Cd3Zn3SSe5 (P3m1) by PET-OMAD-S (machine-learned potential) => elastic tensor component C44 16.63 GPa, isotropic Poisson ratio (VRH) 0.345, longitudinal acoustic velocity (polycrystalline average) 3.908 km/s, transverse wave speed cT in a polycrystalline solid 1.901 km/s, elastic Debye temperature θD 218.5 K
hexagonal Ta2MoN3 (P-6, no. 174) by PET-OMat-S (machine-learned potential) => elastic tensor component C44 159.5 GPa
trigonal BaCd2P2 (P-3m1, no. 164), keeping the BaCd2As2 lattice by CHGNet 0.3.0 (machine-learned potential) => elastic tensor component C44 7.03 GPa, isotropic Poisson ratio (VRH) 0.397, longitudinal acoustic velocity (polycrystalline average) 2.785 km/s, transverse wave speed cT in a polycrystalline solid 1.150 km/s, elastic Debye temperature θD 126.3 K
tetragonal YCd4PO4 (P4/mmm, no. 123) by SevenNet-l3i5 (machine-learned potential) => elastic tensor component C44 20.34 GPa, isotropic Poisson ratio (VRH) 0.356, longitudinal acoustic velocity (polycrystalline average) 4.640 km/s, transverse wave speed cT in a polycrystalline solid 2.193 km/s, elastic Debye temperature θD 286.1 K
tetragonal KLaHfO4 (P4/nmm, no. 129) by MACE-MPA-0 (machine-learned potential) => elastic tensor component C44 29.92 GPa, isotropic Poisson ratio (VRH) 0.284, longitudinal acoustic velocity (polycrystalline average) 4.585 km/s, transverse wave speed cT in a polycrystalline solid 2.517 km/s, elastic Debye temperature θD 330.4 K
rhombohedral LaInNi2O6 (R3, no. 146) by PET-OMat-S (machine-learned potential) => elastic tensor component C44 52.55 GPa, isotropic Poisson ratio (VRH) 0.309, longitudinal acoustic velocity (polycrystalline average) 5.300 km/s, transverse wave speed cT in a polycrystalline solid 2.788 km/s, elastic Debye temperature θD 411.1 K
hexagonal CdSe by Stillinger-Weber (force field) => elastic tensor component C44 28.93 GPa, isotropic Poisson ratio (VRH) 0.255, longitudinal acoustic velocity (polycrystalline average) 4.073 km/s, transverse wave speed cT in a polycrystalline solid 2.335 km/s, elastic Debye temperature θD 255.3 K [experiment: C44 13.2 GPa, Poisson's ratio 0.37, longitudinal speed of sound 3.86 km/s (single crystal, 300 K, piezoelectrically active mode), transverse speed of sound 1.54 km/s (300 K), Debye temperature 180 K]
NbP (I41md) by PBE (remark: doubtful) => elastic tensor component C44 92.02 GPa, isotropic Poisson ratio (VRH) 0.271, longitudinal acoustic velocity (polycrystalline average) 7.090 km/s, transverse wave speed cT in a polycrystalline solid 3.974 km/s, elastic Debye temperature θD 522.4 K [experiment: C44 109 GPa (tetragonal non-centrosymmetric, single crystal, 77 K, ultrasound pulse-echo)]
BaPbGe2O6 (P4/mmm) by MACE-MPA-0 (machine-learned potential) => elastic tensor component C44 129.7 GPa, isotropic Poisson ratio (VRH) 0.263, longitudinal acoustic velocity (polycrystalline average) 5.896 km/s, transverse wave speed cT in a polycrystalline solid 3.344 km/s, elastic Debye temperature θD 479.4 K
tetragonal Na2TaNbO6 (P4/m, no. 83) by MACE-MPA-0 (machine-learned potential) => elastic tensor component C44 80.42 GPa
trigonal ordered Mg0.5Zn0.5Se (P3m1, no. 156) by MACE-MPA-0 (machine-learned potential) => elastic tensor component C44 16.96 GPa, isotropic Poisson ratio (VRH) 0.322, longitudinal acoustic velocity (polycrystalline average) 4.379 km/s, transverse wave speed cT in a polycrystalline solid 2.242 km/s, elastic Debye temperature θD 254.0 K
trigonal Sn2Ge3C7 (P3m1, no. 156) by SevenNet-0 (machine-learned potential) (remark: doubtful: it relaxed to a cell whose proportions differ from the given one's by over 8%) => elastic tensor component C44 12.84 GPa, isotropic Poisson ratio (VRH) 0.338, longitudinal acoustic velocity (polycrystalline average) 4.471 km/s, transverse wave speed cT in a polycrystalline solid 2.212 km/s, elastic Debye temperature θD 318.2 K
rhombohedral Fe2Co2Ni (R3m, no. 160) by MACE-MPA-0 (machine-learned potential) => elastic tensor component C44 43.23 GPa, isotropic Poisson ratio (VRH) 0.363, longitudinal acoustic velocity (polycrystalline average) 5.147 km/s, transverse wave speed cT in a polycrystalline solid 2.386 km/s, elastic Debye temperature θD 355.0 K
B2 ScRu by PBE => elastic tensor component C44 44.27 GPa, isotropic Poisson ratio (VRH) 0.330, longitudinal acoustic velocity (polycrystalline average) 5.429 km/s, transverse wave speed cT in a polycrystalline solid 2.736 km/s, elastic Debye temperature θD 358.1 K
trigonal RhCo2Ag (P3m1, no. 156) by PET-OMat-S (machine-learned potential) => elastic tensor component C44 45.57 GPa, isotropic Poisson ratio (VRH) 0.322, longitudinal acoustic velocity (polycrystalline average) 4.939 km/s, transverse wave speed cT in a polycrystalline solid 2.531 km/s, elastic Debye temperature θD 354.1 K
trigonal In3NP2 (P3m1, no. 156) by PBEsol => elastic tensor component C44 28.02 GPa, isotropic Poisson ratio (VRH) 0.323, Vickers hardness (empirical model) 4.677 GPa, longitudinal acoustic velocity (polycrystalline average) 4.721 km/s, transverse wave speed cT in a polycrystalline solid 2.415 km/s, elastic Debye temperature θD 287.9 K